Co7V (P-6m2, No. 187); r2SCAN+rVV10 (remark: doubtful); magnetic moment per atom 1.1 μB/atom
PtMoTa2 (P4/mmm, No. 123); MACE-MPA-0 (machine-learned potential); mean atomic volume 17 Å³/atom
AlGa6Zn (P4/mmm, No. 123), at a pressure of 10 GPa; MS2; density of electronic states g(E) within roughly 0.2 eV on either side of the Fermi level 0.371 states/eV per atom
CuIr2Zr3 (Cmmm, No. 65); LDA; density of electronic states g(E) within roughly 0.2 eV on either side of the Fermi level 0.646 states/eV per atom
K3NaAg2SbBi (Imm2, No. 44); LDA (remark: doubtful: it includes the strain energy of another functional's geometry); formation energy -0.3 eV/atom
Ga2CdHf (P4/mmm, No. 123); r²SCAN; lowest Γ-point phonon frequency excluding acoustic modes (imaginary reported as negative) 100.4 cm-1
PtCu5TaTi (Pmm2, No. 25), -3.6% biaxial strain in (001), no Poisson relaxation; HSE; density of electronic states g(E) within roughly 0.2 eV on either side of the Fermi level 0.470 states/eV per atom
Al2InC (P6_3/mmc, No. 194), at a pressure of 4 GPa; HSE; density of electronic states g(E) within roughly 0.2 eV on either side of the Fermi level 0.114 states/eV per atom
Ni12Pt3Fe (P4/mmm, No. 123); r²SCAN; lattice parameter along the a axis 3.602 angstrom; unit cell dimension c 14.34 angstrom; mass density 12.01 g/cm³; mean distance to the closest neighbouring atom 2.517 angstrom; shortest bond length from Pt to its first coordination sphere 2.547 angstrom; distance from platinum to the furthest atom in its first coordination sphere 2.583 angstrom
PdCoFe2 (Cmmm, No. 65); PET-OMat-S (machine-learned potential); mean atomic volume 13 Å³/atom
Co2TiZr2Si3 (Cmc2_1, No. 36), biaxially strained by +1% in the (001) plane; HISS; mean atomic volume 15 Å³/atom
YSc2GaC (P4/mmm); r²SCAN; formation energy -0.7 eV/atom
PtCoSe4 (P2/c, No. 13); r2SCAN+rVV10; calculated band gap 0.0 eV
Hg3BeTeSe3 (Cm, No. 8); GGA-PBEsol; ⟨dNN⟩ (Be site, 4-fold coordination) 2.378 angstrom
Co5Ir (P-62m, No. 189); LDA; density of electronic states g(E) within roughly 0.2 eV on either side of the Fermi level 1.320 states/eV per atom; spin polarisation of the electronic states near the Fermi level -3.52 %; largest atomic spin magnetic moment 1.664 μ_B
CoIrNi2Si4 (Pmm2); OFR2; magnetic moment per atom 0.0 μB/atom
Mg2Hg2S3Se (Cmm2); B1WC; calculated minimum direct band gap 1.855 eV
HfSc2MgO (P4/mmm, No. 123); HSE (remark: doubtful: it includes the strain energy of another functional's geometry); formation energy -1.1 eV/atom
TaO2 (I4_1/a, No. 88), +3% shear deformation between [110] and [001]; r²SCAN; harmonic average of the effective mass of holes over crystal directions 2.512 m0; E(ε) − E(0) 3.401 meV/atom; tangential stress 3.080 GPa
RhMo2S2Se4 (P3m1, No. 156); r2SCAN+rVV10; mean atomic volume 20 Å³/atom
PdBa2Se (R-3m, No. 166); optB86b-vdW; mean atomic volume 35 Å³/atom
C8H7ClO2Ru (P-1, No. 2), biaxially strained by +2% in the (001) plane; B1WC; calculated minimum direct band gap 3.991 eV
Cs2NaInClF5 (I4mm); PET-OMat-S+D3(BJ) (machine-learned potential); modulus of rigidity (Hill average) 13.63 GPa; VRH Young's modulus 35.45 GPa; elastic modulus C11 64.06 GPa; elastic modulus C12 6.68 GPa; elastic modulus C13 15.36 GPa; elastic modulus C33 64.02 GPa
Mn2In3 (P4/m); GGA-PBEsol (remark: not the ground state); mean atomic volume 18 Å³/atom
Ru3PtZr2Si4 (P-4m2, No. 115); vdW-DF2; formation energy -0.5 eV/atom
Sc2GeSe (P3m1, No. 156); MACE-MPA-0 (machine-learned potential); formation energy -1.2 eV/atom
SnPd2Lu2Li2Si (R3m, No. 160), with the lattice vectors of Li2Lu2Pd2SiGe; PET-OMat-S (machine-learned potential); modulus of rigidity (Hill average) 53.42 GPa; VRH Young's modulus 139.4 GPa; elastic modulus C11 204.9 GPa; elastic modulus C12 84.52 GPa; elastic modulus C13 66.16 GPa; elastic modulus C33 226.3 GPa
C10H6Se2 (P-1), -1% biaxial strain in the (001) plane; HSE06+D3; mean atomic volume 12 Å³/atom; vs expt.: unstrained C10H6Se2 (P-1): volume 12.25 Å³/atom (298 K, diffraction)
Pt3WS8 (C2/m, No. 12); MACE-MPA-0 (machine-learned potential) (remark: doubtful: it includes the strain energy of another functional's geometry); formation energy -0.3 eV/atom
In2ScYN4 (I-4m2, No. 119); HSE; mean atomic volume 13 Å³/atom
Ho2CN2O2 (P-3m1, No. 164), at a pressure of 10 GPa; GGA-PBEsol; calculated band gap 0.4 eV
Nb2Co8NiAl (P3m1); GGA-PBEsol; formation energy -0.2 eV/atom